DFT results

With r2SCAN+rVV10, we obtain for Y2AsO (Pmmn) (remark: metallic, and in good metals electrons carry most of the heat) a mean sound velocity (Debye average) of 3.41 km s⁻¹, a maximum sound velocity over all directions of 6.29 km s⁻¹, a min. single-crystal sound speed (all directions) of 2.62 km s⁻¹, an acoustic impedance Z (polycrystal) of 29.6 MRayl and a Cahill–Watson–Pohl κL,min at T = 300 K of 0.78 W/m·K.
Calculations on Sc3Ge2 (P4/mbm) with r²SCAN yield a cell volume per atom of 20.0 Å³ per atom.
Calculations on HgZn4TeSe4 (I-4m2) with r2SCAN+rVV10 yield a cell volume per atom of 24.7 Å³ per atom.
With r2SCAN+rVV10, we obtain for C_i in Cu3SbTe4 (I-42m) a binding energy for single-C insertion of -3.74 eV, a relaxation volume of one C interstitial of 4.8 Å^3 and a net cell magnetic moment change ΔM for one added C atom of 0.00 μ_B.
Calculations on Hf4C3 (C2/m) with r²SCAN yield a bulk modulus B of 194 GPa.
Calculations on Na2TiP2 (Ibam) with r2SCAN, averaged at 300 K, over all directions yield a mean hole effective mass mh* of 0.70 m0.
Calculations on the (02-21) face of CaMg2Ni9 (R-3m) with r²SCAN (remark: on (02−21), C next to Ni, O to Ca, Mg and Ni) yield a r2SCAN E_act for CO2_ads dissociation of 0.58 eV and a r2SCAN saddle-point energy for CO2 dissociation of -1.43 eV.
With a learned potential, at 300 K with vibrations, on a structure that the potential relaxed and DFT didn't, we obtain for C40 NbSi2 (P6222) a volume at 300 K from a machine-learned potential including vibrational effects of 14.57 Å³ per atom. Measurements on it find a volume of 14.60 Å³/atom (diffraction).
Calculations on the (001) surface of SbAsO4 (P21/m) with r2SCAN+rVV10 yield an IP of 6.74 eV.
Calculations on CoAl31Bi16P16 (C2) with r2SCAN+rVV10 yield a bulk modulus B of 66 GPa.
With a hydrogen-like model (on r2SCAN's band mass), we obtain for Zn on In's site in CdIn2SnAs4 (I-42m) (remark: a hydrogen-like estimate) a defect acceptor ionization energy EA − EV calculated with HSE06 of 0.01 eV and a deepest defect transition level measured from the nearer of the VBM and CBM (HSE06) of 0.01 eV.
Calculations on the (130) face of Ni2PdP (Cmcm) (no spin) with r²SCAN yield a work function φ of 4.97 eV.
Calculations on AgAsTeO6 (P-31c) with r2SCAN, with faces that a learned potential relaxed and DFT didn't yield an energy of formation of a 5 nm nanocrystal based on surface slabs optimised with an ML potential instead of DFT of -0.907 eV atom⁻¹.
With r²SCAN, we obtain for C_i in MoPt2-type WPt2 a binding energy for single-C insertion of -2.32 eV, a relaxation volume of one C interstitial of 8.0 Å^3 and a net cell magnetic moment change ΔM for one added C atom of 0.00 μ_B.
Calculations on KAg3Te2 (P-1) with r2SCAN+rVV10 yield a density ρ of 6.32 g/cm^3 and a cohesive energy of 3.01 eV atom⁻¹.
With HSE06 with spin-orbit coupling, we obtain for Ca5Bi3O (I4/mcm) an Eg(HSE06) − Eg(HSE06+SOC) of 0.00 eV.
With r2SCAN+rVV10, we obtain for the (10-14) surface of Cs6K7 (P63/mmc) a surface energy σ of 0.12 J/m2.
With derived from HSE06, and from the study of doping limits (r2SCAN, against HSE06's band edges), we obtain for CdZnGe2P4 (I-4) a width of the Fermi-level window between the doping limits of 1.47 eV.
Calculations on S_i in ordered GaSb0.75As0.25 (P-43m) with the study of a defect (r2SCAN+rVV10, against HSE06's band edges) yield a defect formation energy E_f (EF at midgap, most favorable chemical potentials) of 2.24 eV and a ΔEf of the interstitial (EF at mid-gap, μ of the pure element) of 1.11 eV.
Calculations on the (01-12) surface of Mo2O3 (R-3c) (on: cation) with r2SCAN+U yield a cation-site CO adsorption energy of -1.16 eV, a cation-site H2O adsorption energy of -1.37 eV and a cation-site adsorption energy of CO relative to that of H2O of 0.21 eV.
With r²SCAN, we obtain for the (011) face of BaNi2P4 (Immm) (no spin) a surface energy σ of 0.68 J/m2.
Calculations on Nb3Se2 (I4/mmm) with vdW-DF3-opt2 yield an interlayer sliding barrier of 5.48 meV/Å² and an interlayer slip barrier (harder-to-shear interface if there are two) of 5.48 meV/Å².
Calculations on CaCu12 (I4/mmm) with r²SCAN yield a density ρ of 7.90 g/cm^3, a formation energy ΔEcp relative to the most competing phases of 27 meV per atom, a cohesive energy of 3.78 eV atom⁻¹ and a total density of states (TDOS) at EF of 0.31 per eV per atom.
With r2SCAN+U, we obtain for BaTi4O6 (P4/mmm) a largest local moment of 0.67 μ_B, a saturation magnetisation μ_0M_s of 0.00 T and a ferromagnetic stabilization energy relative to the lowest competing magnetic order of -31 meV per magnetic atom.
Calculations on RaZn(CO3)2 (R-3) with r²SCAN yield a density ρ of 5.39 g/cm^3, a formation energy ΔEcp relative to the most competing phases of 21 meV per atom and a cohesive energy of 5.48 eV atom⁻¹.
With r2SCAN+rVV10, we obtain for La3BiO7 (Cmcm) a net magnetization of 0.00 μB per atom.
Calculations on Y2ZnGe3 (Pnma) with r²SCAN yield a cell volume per atom of 20.9 Å³ per atom.
With r2SCAN+rVV10, we obtain for Ba2SbH (R-3m) a net magnetization of 0.00 μB per atom.
With r²SCAN, we obtain for the (331) face of RuIn2 (Fm-3m) a surface energy σ of 1.12 J/m2.
Calculations on the (010) surface of MgZn3O4 (Pmn21) (slab: large) with the study of adsorption in HSE06 (starting from r2SCAN's structures) yield a HSE06 adsorption energy of CO of -0.34 eV.
Calculations on Ta2MnAl3 (R-3m) with r²SCAN yield a shear modulus of 125 GPa and an elastic modulus (E) of 299 GPa.
With r2SCAN+U, we obtain for C2/c iron(II) metasilicate clinopyroxene a shear modulus of 40 GPa and an elastic modulus (E) of 103 GPa. Experiment gives FeSiO3 (ferrosilite (orthorhombic pyroxene), Pbca) a shear modulus of 52 GPa (single crystal, 298 K, isotropic average).